Computed values

Cu$_2$WS$_2$Se$_2$ [No. 42], under 6 GPa pressure
functional: r2SCAN+rVV10
calculated lowest direct bandgap: 1.279 eV

BaCaHf2O6 [P4/mmm]
functional: vdW-DF-cx
calculated lowest direct bandgap: 3.877 eV

ordered Si$_{0.5}$Ge$_{0.25}$Sn$_{0.25}$ [No. 160]
functional: HSE06
calculated lowest direct bandgap: 0.497 eV

Cs$_2$SnBr$_3$I$_3$ [No. 42], (100) biaxial strain, ε = +2.4%
functional: HSE06@PBE
calculated lowest direct bandgap: 1.334 eV
measured: unstrained Cs2SnBr3I3 (cubic, Fm-3m): band gap = 1.43 eV

In$_2$GeSiO$_7$ [No. 8]
functional: r2SCAN
calculated lowest direct bandgap: 3.170 eV

H$_2$SeO$_3$ [No. 1]
functional: GW (G₀W₀@PBE)
calculated lowest direct bandgap: 7.030 eV

ordered Ga$_2$Sn$_{0.5}$Si$_{0.5}$O$_5$ [No. 38]
functional: HSE06@PBE
calculated lowest direct bandgap: 4.318 eV

cubic double perovskite Ba$_2$MgWO$_6$, (001) biaxial strain, ε = -1.6%
functional: HSE06@PBE
calculated lowest direct bandgap: 4.741 eV

ordered In$_{0.5}$AlGa$_{0.5}$Se$_3$, free-standing 2D crystal, isotropic in-plane strain of +3.6%
functional: GLLB-SC
calculated lowest direct bandgap: 1.358 eV

Pb2SnTiO6 [P4/mmm]
functional: r2SCAN
calculated lowest direct bandgap: 2.203 eV

ordered Ge$_{0.5}$Si$_{0.5}$O$_2$ [No. 109]
functional: HSE06@PBE
calculated lowest direct bandgap: 4.590 eV

ordered In$_{0.75}$Ga$_{0.25}$Se, free-standing 2D crystal, isotropic in-plane strain of +1%
functional: HSE06@PBE
calculated lowest direct bandgap: 2.336 eV

romarchite (SnO), (001) biaxial strain, ε = +1%
functional: r2SCAN+rVV10
calculated lowest direct bandgap: 2.163 eV
measured: unstrained SnO (P4/nmm): smallest direct gap = 2.5 eV

Cs$_3$Bi$_2$Br$_9$ [No. 164], under uniaxial strain of +3% in the [1-100] direction
functional: HSE06@PBE
calculated lowest direct bandgap: 3.112 eV
measured: unstrained Cs3Bi2Br9 (layered vacancy-ordered triple perovskite, P-3m1): optical gap = 2.58 eV (powder, 300 K, diffuse reflectance)

Ba2BiTaO6 [Amm2]
functional: PBE
calculated lowest direct bandgap: 0.719 eV
measured: Ba2BiTaO6 (R-3): band gap = 3.2 eV (film, 40 nm, optical absorption)

Ba2ZrHfO6 [Fm-3m], on the lattice of Ba2ZrTiO6
functional: PBE
calculated lowest direct bandgap: 3.501 eV